Calculated properties

cubic HfO2 in Fm-3m
functional: r2SCAN
volume: 11 Å³/atom
observed: volume 11.15 Å³/atom (diffraction)

AlLiO6V4 in C2
functional: r²SCAN+U
density: 4.88 g/cm³
energy above competing phases: 48 meV/atom

Mg2N2Pd in Cmc21
functional: HSEsol
energy of formation: -0.4 eV/atom

CI3Na3O2 in Cmcm
functional: PBE
volume: 37 Å³/atom

VMnNi2Sb2 in R3m
functional: r2SCAN
energy of formation: -0.3 eV/atom

C11b Ni2Ta
functional: r2SCAN
density: 12.80 g/cm³
energy above competing phases: 4 meV/atom
cohesive energy: 6.07 eV/atom
states at Fermi level: 0.39 per eV per atom

O5V2 in Cmcm
functional: r²SCAN+rVV10
computed band gap: 2.5 eV
observed: O5V2 (orthorhombic layered (Pmmn)): optical gap 2.24 eV (optical transmission)

CrF6W in Fm-3m
functional: r2SCAN
net moment: 0.0 μB/atom

CsPbTl in P1, no spin
functional: r2SCAN
volume: 45 Å³/atom

BSi3Zr5 in P63/mcm
functional: r2SCAN
volume: 18 Å³/atom

CaCr2Li2O8 in C2/m
functional: a learned potential, on a structure that the potential relaxed and DFT didn't
volume by a learned potential, on a structure that it relaxed and DFT didn't: 12.53 Å³ per atom
formation energy by a learned potential, on a structure that it relaxed and DFT didn't: -2.184 eV per atom
energy above rivals by a learned potential, on a structure that it relaxed and DFT didn't: 48 meV per atom

ordered MgTe0.25Se0.75 in P63mc
functional: r²SCANh
net moment: 0.0 μB/atom